First-principles data

| formula | symmetry | system | theory | remark | result | experiment |
|---|---|---|---|---|---|---|
| Al4TaTi | #74 | - | SevenNet-0 (machine-learned potential) | - | bulk modulus 113 GPa | - |
| Ti3HfO8 | #71 | under uniaxial strain of +1% in the [010] direction | DFT-PBE | - | longest distance from Hf to its first shell of neighbours 2.102 Å; mean transverse strain -0.103 % | - |
| GeSnO3 | Amm2 | at 2.5 GPa | PET-OMat-S (machine-learned potential) | - | volume 13.6 Å³ per atom | - |
| CuPt-ordered In2PAs | R3m | - | optB86b-vdW | - | volume 27.4 Å³ per atom | - |
| Ta2CdBa3O9 | #164 | ε_biax = +0.75% in the (0001) plane | DFT-PBE | doubtful | hole mass (harmonic mean over directions) 1.380 m_e | - |
| AgW | #65 | under 5 GPa | DFT-PBEsol | - | density 15.44 g/cm³; mean distance to the nearest neighbour 2.642 Å; shortest distance from W to its first shell of neighbours 2.642 Å; change in volume -2.489 % | - |
| FeCoPd2 | Fm-3m | - | DFT-PBEsol | - | formation energy 0.15 eV per atom | - |
| laurite (RuS2) | - | under 6 GPa | DFT-PBEsol | - | volume 14.1 Å³ per atom | RuS2 (Pa-3) at ambient pressure: volume 14.72 Å³/atom (diffraction) |
| MgGeO3 | Cm | - | MACE-MPA-0 (machine-learned potential) | without LO-TO splitting | highest zone-center phonon 765 cm⁻¹ | MgGeO3 (R-3): highest zone-centre phonon 722 cm⁻¹ (powder, Raman and infrared spectroscopy) |
| ReTaSi | #46 | +1.5% biaxial strain in (100), no Poisson relaxation | PET-MAD-S 1.6 (machine-learned potential) | - | energy relative to the unstrained cell 9.734 meV/atom; mean in-plane stress, positive in tension 6.795 GPa | - |
| Ni5Ru2Ge2Si2 | #156 | - | MACE-MPA-0 (machine-learned potential) | - | bulk modulus 168 GPa | - |
| Zn4Se3Te | #156 | - | DFT (LDA) | - | volume 23.2 Å³ per atom | - |
| ZrNb7N8 | C2/m | +2% biaxial strain in the (010) plane | DFT-PBE | - | volume 11.2 Å³ per atom | - |
| AlTi | #129 | - | DFT (LDA) | - | density of states within about 0.2 eV of the Fermi level 0.966 states/eV per atom; mean Fermi velocity 2.478 10⁵ m/s | - |
| Na2Hf3Cl8 | R-3m | - | r2SCAN+rVV10 | - | calculated band gap 0.00 eV | - |
| Co3Pd2 | #139 | - | EAM (force field) | without LO-TO splitting | highest zone-center phonon 285 cm⁻¹ | - |
| SnAl2SrO6 | #155 | - | MACE-MPA-0+D3(BJ) (machine-learned potential) | - | lowest optical phonon at the zone centre (negative if imaginary) -241.1 cm⁻¹ | - |
| TaReS2Te2 | P3m1 | -0.75% biaxial strain in the (0001) plane | PBE+D3(BJ) | - | strain normal to the (0001) plane 0.384 % | - |
| YGaIn4N6 | #8 | - | PET-MAD-S 1.6 (machine-learned potential) | - | formation energy -0.45 eV per atom | - |
| AlSc2InO6 | #146 | - | DFT-PBEsol | doubtful | hole mass (harmonic mean over directions) 1.769 m_e | - |
| MoZrH | #38 | - | revPBE | - | formation energy -0.04 eV per atom | - |
| Cu2SiO4 | #227 | - | WC | - | density of states within about 0.4 eV of the Fermi level 0.621 states/eV per atom; spin polarisation near the Fermi level -82.24 %; largest spin moment on one atom 0.623 μB | - |
| RhMnAgO4 | #74 | - | DFT-r2SCAN | - | magnetic moment 0.43 μB per atom | - |
| rock-salt BiSc | - | - | DFT-PBE | - | density 7.688 g/cm³; mean distance to the nearest neighbour 3.016 Å; lattice constant a 6.031 Å; mean distance from the Bi site to its 6 nearest neighbours 3.016 Å | a = 5.95 Å (NaCl type) |